Ge₂Si(100) (I4̄m2) (slab thickness 8.0 Å, H-passivated) was studied in HSE03, where its computed bandgap energy equals 1.7 eV.

hexagonal GeSb₂Te₄ was studied in PBE+D2, where its computed bandgap energy equals 0.2 eV.

Within PW91, ordered Si₀.₅Sn₀.₂₅Ge₀.₂₅ (P31m) is found to have a computed bandgap energy of 0.3 eV.

Within LDA (VWN), As₂Ta (C2/m) is found to have a computed bandgap energy of 0.0 eV.

Pb₆S₃SeTe₂(110) (P2/m) (3.8-Å-thick slab) was studied in PBE0@PBE, where its computed bandgap energy equals 1.7 eV.

A sheet of 3R-WS2 (R3m) (4 layers) was studied in PBE0@PBE, where its computed bandgap energy equals 2.2 eV. In the lab, WS2 (R3m) shows an optical gap of 2.0 eV (nanostructure, 1 layer, 295 K, photoluminescence).

Br₂NbSSe (Cm) was studied in PBE+D3(BJ), where its computed bandgap energy equals 1.0 eV.

Within GGA-PBEsol, β-As₂BaZn₂(101) (I4/mmm) (3.9-Å-thick slab) is found to have a computed bandgap energy of 0.6 eV. In the lab, bulk As2BaZn2 (tetragonal ThCr2Si2-type (beta), I4/mmm) shows a band gap of 0.23 eV (ceramic, four-probe dc conductivity).

Mg₅O₇Zn₂(100) (C2/m) (9.4-Å-thick slab) was studied in HSE06@PBE, where its computed bandgap energy equals 3.8 eV.

Within HSE06@PBE, the (10-10) surface of MgZnO2 (R-3m) (5.3 Å film) is found to have a computed bandgap energy of 2.7 eV. Experiment gives Mg0.5Zn0.5O (alloy) a band gap of 4.5 eV (film).

rocksalt MgO was studied in PBE+D3(BJ), where its computed bandgap energy equals 4.8 eV. Measurements on it find a band gap of 7.7 eV (direct, optical).

Within GGA-PBEsol, the (100) surface of HfSnO4 (P-421m) (7.3 Å film) is found to have a computed bandgap energy of 2.2 eV.

Within HSE06+D3(BJ), Al₂NP(112̄0) (R3m) (10.3-Å-thick slab) is found to have a computed bandgap energy of 1.6 eV.

Within HSE, B1 BaO is found to have a computed bandgap energy of 3.2 eV. Measurements on it find a band gap of 4.0 eV (rocksalt).

Within RPBE, rhombohedral Ni₃S₂(0001) (7.1-Å-thick slab) is found to have a computed bandgap energy of 0.0 eV. In the lab, bulk Ni3S2 (R32) shows a band gap of 0 eV (a metal, no gap).

Within HSE06@PBE, rocksalt ClNa is found to have a computed bandgap energy of 6.5 eV. Experiment gives it a band gap of 9.0 eV (approximate, optical absorption).